Calculated properties

formula & symmetry & system & functional & remark & result & observed \\
\hline
LiO$_6$RuY$_2$ & C2/m, No. 12 & - & HLE17 & - & largest spin moment on one atom 2.108 μB & - \\
NbMnAl & P63/mmc & - & r2SCAN & doubtful & elastic constant C44 52.13 GPa; orbital moment of the most magnetic element 0.023 μB; Poisson's ratio (Hill average) 0.263; longitudinal speed of sound in a polycrystal 5.955 km/s; transverse speed of sound in a polycrystal 3.379 km/s; elastic Debye temperature 446.9 K & - \\
RbKCu4Cl4I2 & Pm & - & PBEsol & - & formation energy -0.94 eV/atom & - \\
CuInPd$_4$ & F-43m, No. 216 & - & HSE06 & - & density of states within about 0.2 eV of the Fermi level 0.540 states/eV per atom & - \\
ZrMnZn$_{3}$Hg & R3m, rhombohedral & +2.4% uniaxial strain along [0001], other dimensions held & PBEsol & - & mean distance to the nearest neighbour 2.654 Å; shortest distance from Hg to its first shell of neighbours 2.631 Å; longest distance from Hg to its first shell of neighbours 3.023 Å & - \\
Se$_5$V$_2$ & Pmmn, No. 59 & - & rVV10 & - & formation energy -0.30 eV/atom & - \\
AgCu$_2$GaS$_4$ & Pmn2$_1$, No. 31 & - & PET-MAD-S 1.6 (machine-learned potential) & - & volume 19.3 Å³/atom & - \\
Pb3Nb2O8 & R-3m & - & mBJ & - & calculated band gap 4.01 eV & Pb3Nb2O8 (phase not stated): band gap 2.72 eV \\
HgTe$_3$Zn$_2$ & P1, No. 1 & - & r2SCAN & - & volume 27.8 Å³/atom & - \\
Ga$_4$GeO$_{14}$Si$_3$ & R-3m, No. 166 & - & HSE06 & - & calculated smallest direct gap 4.167 eV; median energy of the optical transitions 12.78 eV & - \\
titanium diselenide & C2/m, No. 12 & - & PET-MAD-S 1.6 (machine-learned potential) & - & volume 25.3 Å³/atom & TiSe2 (P-3m1): volume 21.80 Å³/atom (diffraction) \\
Mn$_2$O$_6$SnZn & R3, No. 146 & spins ferromagnetic & HSE06 & - & electron effective mass 0.85 m_e & - \\